Computed values

Al₂CaTe₄ [#125] by GGA-PBEsol -> wavenumber of the lowest-lying optical phonon at the Brillouin zone centre (negative if imaginary) 50.51 1/cm
Al₂GaN₃ [#21] by r2SCAN meta-GGA -> E_f -1.3 eV atom⁻¹
C₄NbTi₇ [#160] by DFT-LDA -> mean atomic volume 13 A^3/atom
AuZn2Ga [R3m] by GGA-PBEsol -> E_f -0.1 eV atom⁻¹
Ag₂Pd₂Zn [#139] by SCAN (remark: doubtful: it includes the strain energy of another functional's geometry) -> E_f -0.3 eV atom⁻¹
AlGa₃InN₅ [#44] by optB88-vdW (remark: doubtful: it includes the strain energy of another functional's geometry) -> E_f -0.7 eV atom⁻¹
CdMg₄SSe₄ [#119] by HSEsol -> calculated direct band gap 2.890 eV
AlAs (aluminum arsenide) by TASK -> calculated direct band gap 3.735 eV; vs experiment: smallest direct gap = 3.02 eV (at room temperature)
Cu₂S₃Si [#44], (010) plane strained biaxially by -0.75% by DD-PBE0 -> calculated direct band gap 1.179 eV; vs experiment: unstrained Cu2S3Si (Cc): band gap = 2.56 eV (powder)
Al₂GaN₄Sc [#25] by vdW-DF2 -> Debye temperature derived from elastic moduli 673.1 K
Cd₃Hg₂STe₄ [#160] by Stillinger-Weber (force field) -> B0 46 GPa
BiIn₂S [#166] by r2SCAN meta-GGA (remark: doubtful: it relaxed to a cell whose proportions differ from the given one's by over 8%; without LO-TO splitting) -> maximum zone-center phonon frequency (no LO-TO splitting) 132 1/cm
O₂Sc₆TaV [#225] by r2SCAN meta-GGA -> wavenumber of the lowest-lying optical phonon at the Brillouin zone centre (negative if imaginary) -38.31 1/cm
Cl₂INa [#15], +2% biaxial strain in (001), no Poisson relaxation by HSE06 hybrid DFT -> average nearest-neighbor distance ⟨dNN⟩ 2.621 Å, minimum distance from Na to its nearest neighbors 2.787 Å, distance from Na to its farthest first-shell neighbor 3.087 Å
Fr2Rb6Te3Se [Fmm2] by PET-MAD-S 1.6 (machine-learned potential) -> B0 12 GPa
wurtzite CdTe [P63mc] by r2SCAN meta-GGA -> wavenumber of the lowest-lying optical phonon at the Brillouin zone centre (negative if imaginary) 28.31 1/cm
S₆V₂W [#148] by r2SCAN+rVV10 -> E_f -1.0 eV atom⁻¹
Hf2TaNb3N6 [R32] by r2SCAN meta-GGA -> a 5.221 Å, cell parameter along the c axis 16.68 Å, crystal density 11.39 g cm⁻³, average nearest-neighbor distance ⟨dNN⟩ 2.213 Å
CuTaTi [#129], P = 3 GPa by r2SCAN meta-GGA -> dilatation ΔV/V -1.817 %
In₂La₃Zn [#123] by PET-MAD-S 1.6 (machine-learned potential) -> G_VRH 13.41 GPa, aggregate Young's modulus Y (VRH) 36.31 GPa, elastic stiffness c11 50.03 GPa, elastic stiffness c12 30.81 GPa, elastic stiffness c13 45.18 GPa, elastic stiffness c33 59.85 GPa
CClO₂Pb [#12] by GGA-PBEsol -> εs 31
MnGa2S2O2 [C2] by GGA-PBEsol (remark: not the ground state) -> mean atomic volume 17 A^3/atom
BaHfN₂ [#129] by MS-B86bl -> mean atomic volume 18 A^3/atom
MgSc₂Sn [#123] by SG4 -> elastic stiffness c13 55.79 GPa, elastic stiffness c33 97.00 GPa, elastic stiffness c44 62.82 GPa, direction-averaged Drude plasma frequency 3.537 eV, intraband plasma frequency ωp (E ∥ ab) 3.761 eV, free-carrier plasma energy in the c direction 3.041 eV